Computed values

1. monoclinic In5P3S3 in Cm: HSE06 theoretical band gap 1.8 eV
2. tetragonal WTi3N4 in P4mm, no spin: r²SCAN mass per unit volume 8.27 g/cm³, E_coh per atom 6.60 eV/atom, density of states at the Fermi energy 0.42 per eV per atom
3. monoclinic MnKO4 in P2_1/c, no spin: r2SCAN+rVV10 bulk modulus K 28 GPa
4. trigonal BeCaO2 in P3_121: G₀W₀@r2SCAN, before the exciton theoretical G₀W₀ quasiparticle gap (excitonic effects neglected) 7.92 eV
5. rock-salt LaN: r²SCAN formation energy -1.5 eV/atom; vs experiment: formation enthalpy -1.642 eV/atom (powder, 298 K, oxide melt solution calorimetry)
6. tetragonal CoSr2Ge2O7 in P-42_1m: r²SCAN largest local moment 2.44 Bohr magnetons, saturation magnetisation μ_0M_s 0.00 T, energy gain of the FM state over the most stable alternative spin configuration -5 meV per magnetic atom; vs experiment: ordered moment 2.81 μB (for Co, 2.5 K, neutron powder diffraction), saturation moment per atom 0.275 μB (in a saturating field, along c, 1.4 K, pulsed-field magnetization)
7. Mn2FeGa in Imm2: r²SCAN magnetic moment per atom 0.0 Bohr magnetons per atom; vs experiment: Mn2FeGa (tetragonal Heusler (D0_22-type), I4/mmm): saturation moment per atom 0.1775 μB (5 K, magnetometry)
8. orthorhombic Pd4SrSi (100) in Pnma: r²SCAN specific surface energy 1.2 J m⁻²
9. TaRu2 in Pnma: r²SCAN magnetic moment per atom 0.0 Bohr magnetons per atom
10. HfCrSi in Pnma: r²SCAN largest local moment 2.52 Bohr magnetons, saturation magnetisation μ_0M_s 0.00 T, magnitude of the spin polarization at the Fermi level 0.00 %, energy gain of the FM state over the most stable alternative spin configuration -220 meV per magnetic atom
11. tetragonal Zr5H8 in I4/m: r²SCAN volume 10 Å3/atom
12. Ga2GeSe in I-42d: r2SCAN+rVV10 mass per unit volume 5.15 g/cm³, E_compound − E_competing phases -1 meV/atom, E_coh per atom 3.55 eV/atom